formula, symmetry, system, method, remark, result, expt.
WMoSe4, Cm, 4 GPa, GFN1-xTB (tight binding), -, wavenumber of the lowest-lying optical phonon at the Brillouin zone centre (negative if imaginary) 89.84 cm-1, -
CoMn7, Fm-3m, same cell size and shape as CoNi7, DFT-r2SCAN, -, calculated VBM–CBM gap 0.00 eV, -
V3Al, P4/mmm, -, AM05, -, electronic density of states near the Fermi level (within about 0.2 eV) 0.735 states/eV per atom; mean magnitude of the group velocity on the Fermi surface 2.880 10⁵ m/s, -
post-perovskite MgGeO3, Cmcm, "+2.25% uniaxial strain along [010], other dimensions held", DFT-r2SCAN, without LO-TO splitting, highest optical phonon frequency at Γ 742 cm-1, "unstrained MgGeO3 (R-3): highest zone-centre phonon = 719 cm⁻¹ (powder, 293 K, Raman spectroscopy)"